[DFT (PBE)] AlIn2Sc4N7 (#160), -0.75% axial strain in the [0001] direction: calculated lowest direct band-gap energy E_dir = 1.775 eV
[MACE-MPA-0 (machine-learned potential)] Mg3CdZn4S8 (Pm): VRH shear modulus G = 23.02 GPa, Hill Young's modulus E_H = 61.31 GPa, Poisson's ratio (Hill) = 0.332, speed of sound (longitudinal, polycrystalline) = 5.249 km/s, v_t (polycrystal) = 2.636 km/s, θ_D from the mean sound velocity = 314.0 K
[HSE06@PBE] Al3Y3In2N8 (#6): calculated E_g = 2.02 eV
[PET-OMat-S (machine-learned potential)] L12 GaPt3 (#221): ΔE_f = -0.44 eV per atom; vs experimental value: formation enthalpy = -165 kJ/mol (powder, direct synthesis calorimetry at 1373 K)
[DFT (PBEsol)] InAl6N5As2 (Imm2): mean density of states in a window of roughly ±0.4 eV centred on E_F = 0.176 states/eV per atom
[DFT (PBEsol)] Zr4CAs4 (#139), under biaxial strain of +1.5% in the (001) plane: V/N = 26.0 Å^3/atom
[r2SCAN+SOC] Sn3AgAu2 (#164), constrained to the Au2CuSn3 lattice: mean density of states in a window of roughly ±0.4 eV centred on E_F = 0.300 states/eV per atom
[DFT (PBE)] In3Cu7 (#5), +1% axial strain in the [010] direction: maximum first-shell In–neighbour separation r_max = 2.989 angstrom